{"formula": "Ti5Ni4P4", "sg": "P-1", "xc": "DFT (LDA)", "density of states within about 0.4 eV of the Fermi level [states/eV per atom]": 0.699}
{"formula": "Nb2RuAl3", "case": "(10-10)-oriented slab, about 13 Å thick (on the ordered crystal's own axes)", "xc": "DFT (PBEsol)", "lattice constant a [Å]": 5.162, "lattice constant b [Å]": 7.929, "mean distance to the nearest neighbour [Å]": 2.608, "height between the outermost atoms [Å]": 12.18}
{"formula": "ScMnGe", "sg": "I4/mmm", "xc": "DFT (PBEsol)", "density of states within about 0.2 eV of the Fermi level [states/eV per atom]": 0.889, "spin polarisation near the Fermi level [%]": -31.97, "shear modulus (Hill average) [GPa]": 67.46, "Young's modulus (Hill average) [GPa]": 169.2, "elastic constant C11 [GPa]": 175.5, "elastic constant C12 [GPa]": 92.67}
{"formula": "RbVN2", "sg": "I-42d", "xc": "DFT (PBEsol)", "remark": "doubtful", "formation energy [eV per atom]": -0.9}
{"formula": "(11-20)-oriented PdNiIn3 surface", "sg": "P-3m1", "case": "4.4 Å film", "xc": "DFT (r2SCAN)", "remark": "doubtful", "density of states within about 0.2 eV of the Fermi level [states/eV per atom]": 0.507}
{"formula": "SnGeBi2Se5", "sg": "Cm", "case": "(010) surface, 5.8 Å film", "xc": "hybrid DFT (HSE06)", "mean distance to the nearest neighbour [Å]": 2.625, "distance between the film's outermost nuclei [Å]": 3.070, "shortest distance between two atoms [Å]": 2.504}
{"formula": "Sc4FeZn3", "sg": "P4/mmm", "xc": "DFT (r2SCAN)", "bulk modulus [GPa]": 90}
{"formula": "Nb5Ga3", "case": "(101)-oriented slab, about 11 Å thick, with Ta for the outermost Nb", "xc": "HISS", "computed band gap [eV]": 0.0}
{"formula": "CoNi2Zn", "sg": "P4/mmm", "case": "(110) surface, 5.3 Å film", "xc": "DFT (PBEsol)", "net magnetic moment [μB per atom]": 0.6}
{"formula": "(110)-oriented Mg3Y4Ru2 surface", "sg": "P2/m", "case": "13.6 Å film", "xc": "SG4", "remark": "doubtful: it includes the strain energy of another functional's geometry", "surface energy [J/m²]": 1.3}
{"formula": "(001)-oriented Li3Ba2TaN4 surface", "sg": "C2/c", "case": "19.2 Å film", "xc": "BEEF-vdW", "computed smallest direct gap [eV]": 1.285}
{"formula": "SrRhO6At", "sg": "P312", "case": "neutral Sr self-interstitial, 27-atom cell, from the pure elements", "xc": "hybrid DFT (HSE06)", "remark": "doubtful: it includes the strain energy of another functional's geometry", "formation energy [eV]": -2.5}
{"formula": "(001)-oriented K2HgCl4 surface", "sg": "C2/m", "case": "13.8 Å film", "xc": "DFT (LDA)", "computed band gap [eV]": 2.6}
{"formula": "Ba2Ga3Si", "sg": "P-6m2", "case": "neutral Ga vacancy (site 1 of 3), 24-atom cell", "xc": "DFT (PBEsol)", "density of states within about 0.4 eV of the Fermi level [states/eV per atom]": 0.581}
{"formula": "Ga6P4AsSb", "sg": "Pm", "case": "neutral P-on-Ga antisite defect (site 1 of 6), 24-atom cell", "xc": "DFT (PBEsol)", "computed gap between filled and empty levels [eV]": 0.000}
{"formula": "Ni3Sb", "sg": "I4/mmm", "xc": "DFT (r2SCAN)", "volume [Å³ per atom]": 13, "experiment": "Ni3Sb (Pmmn): volume = 13.02 Å³/atom (diffraction)"}
{"formula": "NiSeS", "sg": "P213", "xc": "MS-B86bl", "remark": "doubtful: it includes the strain energy of another functional's geometry", "formation energy [eV per atom]": -0.1}
{"formula": "Sc5BiSe4", "sg": "Immm", "case": "neutral Sc vacancy (site 2 of 3), 30-atom cell, from the pure elements", "xc": "DFT (PBEsol)", "formation energy [eV]": 1.0}
{"formula": "Ti3Cu4Ge2", "sg": "P-62m", "case": "(10-10) surface, 15.9 Å film", "xc": "DFT (r2SCAN)", "density of states within about 0.2 eV of the Fermi level [states/eV per atom]": 0.553}
{"formula": "Ba3ScZr2O9", "sg": "P-3m1", "xc": "hybrid DFT (HSE06)", "density of states within about 0.4 eV of the Fermi level [states/eV per atom]": 0.459}
{"formula": "ordered ScSe0.5S0.5", "sg": "R3m", "case": "neutral Sc vacancy (site 2 of 2), 52-atom cell, from the pure elements", "xc": "DFT (PBEsol)", "formation energy [eV]": 2.3}
{"formula": "Ir4PtAl5", "sg": "P4/mmm", "case": "Ge substituting for Al (next to 8 Ir), 1 in 20", "xc": "DFT (PBEsol)", "density of states within about 0.4 eV of the Fermi level [states/eV per atom]": 0.225}
{"formula": "Ga4Al4As6BiSb", "sg": "Pm", "xc": "PET-MAD-S 1.6 (machine-learned potential)", "bulk modulus [GPa]": 59}
{"formula": "WAu9Sn2", "sg": "R3", "case": "far pair", "xc": "DFT (PBEsol)", "density of states within about 0.4 eV of the Fermi level [states/eV per atom]": 0.476}
{"formula": "potassium aurate(III) (KAuO2)", "sg": "Cmcm", "case": "(100) slab, 6.5 Å film", "xc": "hybrid DFT (HSE06)", "computed smallest direct gap [eV]": 2.912}
{"formula": "Mg3YZn3", "sg": "P63/m", "case": "neutral Mg-on-Y antisite defect, 28-atom cell, from the pure elements", "xc": "PET-OMat-S (machine-learned potential)", "formation energy [eV]": 0.9}
{"formula": "(100)-oriented BeCd3S4 surface", "sg": "I-42m", "case": "5.6 Å film", "xc": "hybrid DFT (HSE06)", "ionization potential [eV]": 6.3}
{"formula": "ordered Ga0.4Al0.6As", "sg": "Cm", "case": "neutral As vacancy (site 3 of 5), 30-atom cell", "xc": "DFT (r2SCAN)", "mean outward shift of the defect site's first shell of neighbours [Å]": -0.238, "largest shift of a host atom [Å]": 0.374}
{"formula": "PtCoO2", "sg": "R-3m", "case": "Sn substituting for Co, 1 in 7", "xc": "hybrid DFT (HSE06)", "remark": "doubtful: it includes the strain energy of another functional's geometry", "substitution energy [eV]": 1.9}
{"formula": "Ti3Pt2NiGe3", "sg": "Imm2", "xc": "MACE-MPA-0 (machine-learned potential)", "remark": "without LO-TO splitting", "highest zone-center phonon frequency [cm⁻¹]": 256}
{"formula": "Rb2TaSCl5", "sg": "I4mm", "xc": "HSE06+SOC", "computed widest gap near the Fermi level [eV]": 3.329, "computed gap between filled and empty levels [eV]": 3.329}
{"formula": "In4Ga3As4Sb3", "sg": "Cm", "case": "neutral In vacancy (next to 3 As and 1 Sb), 42-atom cell, from the pure elements", "xc": "PET-MAD-S 1.6+D3(BJ) (machine-learned potential)", "formation energy [eV]": 1.6}